First-principles data

Calculations on Li2MnTeSe [#105] with r²SCAN yield a spin polarisation of the current along its most favourable direction of 0.0 %, a max. AM spin splitting of 0.00 eV, an average altermagnetic (AM) splitting of opposite-spin bands of 0.000 eV and a stabilization energy of the best altermagnetic state over the best non-altermagnetic state of -63.1 meV per magnetic atom.
With r²SCAN, we obtain for TaNbOs [#65] a volumetric mass density of 15.58 g/cm3, a decomposition energy (negative if stable) of 37 meV/atom, a cohesion energy of 7.83 eV atom⁻¹ and a Fermi-level density of states of 0.59 per eV per atom.
With HSE06+D3, we obtain for Al4SiP2S [I-42m] a theoretical VBM–CBM gap of 1.69 eV.
With G0W0@r²SCAN, before the exciton, we obtain for KSr2ScSe4 [#65] a theoretical QP gap E_g (G₀W₀, no e–h interaction) of 3.49 eV.
Calculations on LiMn3Fe3P4 [#187] with GGA-PBE yield an E_form of -0.59 eV atom⁻¹.
Calculations on Bi2GeTeO8 [#2] with r²SCAN yield an atomic volume of 12.3 Å3/atom.
Calculations on Fe3AsO6 [#1] with r²SCAN yield an E_form of -1.43 eV atom⁻¹.
With r²SCAN, we obtain for KPbNbTcO6 [#99] an E_form of -2.15 eV atom⁻¹.
With r²SCAN, we obtain for RbAlSi3O8 [#9] an atomic volume of 16.6 Å3/atom.
With r²SCAN+rVV10, we obtain for Cs2Ge2O3 [#199] a volumetric mass density of 4.92 g/cm3, a decomposition energy (negative if stable) of 56 meV/atom and a cohesion energy of 4.22 eV atom⁻¹.
With r²SCAN+rVV10, we obtain for iron orthotantalate [#109] a theoretical VBM–CBM gap of 1.62 eV.
Calculations on silver gallium disulfide [#26] with HSE yield an atomic volume of 21.8 Å3/atom. As measured, AgGaS2 (I-42d) has a volume of 21.15 Å³/atom (diffraction).
Calculations on lead(II) carbonate [#19] with HSE yield a theoretical VBM–CBM gap of 5.15 eV. In the lab, PbCO3 (Pnma) shows a band gap of 4.4 eV.
Calculations on monoclinic nickel diphosphide with HSE06 with spin-orbit coupling yield a theoretical VBM–CBM gap of 1.21 eV. In experiments on NiP2 (C2/c), the optical gap is 0.73 eV (300 K, direct).
With r²SCAN+U, we obtain for Mg4Co2SiO8 [I4/mmm] a magnetization M of 0.00 μB/atom.
With r²SCAN, we obtain for Fe2Co2Ge [#166] an atomic volume of 11.6 Å3/atom.
With r²SCAN, we obtain for CuTe2 [Pa-3] an atomic volume of 24.4 Å3/atom.
Calculations on Fe2O(AsO4) [#15] with r²SCAN+U yield a magnetization M of 0.00 μB/atom.
Calculations on HfTa3Te6 [Cm] with r²SCAN+rVV10 (remark: the magnetic order is undecided) yield a maximum atomic magnetic moment μ_max of 0.24 Bohr magnetons, a saturation magnetic polarisation J_s of 0.00 T, a modulus of the electron spin polarization P(E_F) of 0.0 % and an energy change from FM to the most stable non-FM ordering of -1 meV per magnetic atom.
Calculations on AuAsTe [#19] with r²SCAN+D4 yield an atomic volume of 26.3 Å3/atom.
With HSEsol, we obtain for LuCu2ScS4 [#10] a magnetization M of 0.00 μB/atom.
Calculations on MnRh [#57] with GGA-PBE yield a maximum atomic magnetic moment μ_max of 3.22 Bohr magnetons, a saturation magnetic polarisation J_s of 0.00 T, a modulus of the electron spin polarization P(E_F) of 0.0 % and an energy change from FM to the most stable non-FM ordering of -325 meV per magnetic atom. When MnRh (tetragonal CuAu (L1_0) type, P4/mmm) is measured, the ordered moment is 2.3 μB (for Mn, 77 K, neutron diffraction).
With r²SCAN+U+rVV10, we obtain for Tl4Fe3Cl12 [#87] a magnetization M of 0.00 μB/atom.
Calculations on BaAlF5 [P212121] with HSE yield a theoretical E_g (direct) of 9.78 eV, a volumetric mass density of 4.41 g/cm3 and a decomposition energy (negative if stable) of -10 meV/atom. In the lab, BaAlF5 (P212121) shows a density of 4.53 g/cm³ (α, orthorhombic, powder).
Calculations on KVMoF6 [#47] with r²SCAN+U yield a magnetization M of 0.00 μB/atom.
Calculations on UPdGe [#62] with r²SCAN yield a maximum atomic magnetic moment μ_max of 2.38 Bohr magnetons, a saturation magnetic polarisation J_s of 0.00 T, a modulus of the electron spin polarization P(E_F) of 0.0 % and an energy change from FM to the most stable non-FM ordering of -56 meV per magnetic atom.
Calculations on tetragonal TaRu with GGA-PBE yield a magnetization M of 0.00 μB/atom.
Calculations on Lu4BiO4Br [#74] (gap: HSE06, wavelength: 589, thickness: 500) with r²SCAN yield a theoretical Kane energy E_P of the lowest direct interband transition of 0.00 eV.
Calculations on Sc2InGa [#123] with r²SCAN yield a magnetization M of 0.00 μB/atom.
Calculations on EuSiF6 [R-3m] with GGA-PBEsol yield a Hubbard-I promotion energy of an f electron into empty conduction states of 4.6 eV.
Calculations on FeCoPt2 [#59] with r²SCAN+rVV10 yield a volumetric mass density of 15.60 g/cm3, a decomposition energy (negative if stable) of 19 meV/atom, a cohesion energy of 5.81 eV atom⁻¹ and a Fermi-level density of states of 0.46 per eV per atom.
With r²SCAN, we obtain for MnHg [#62] a magnetization M of 0.00 μB/atom.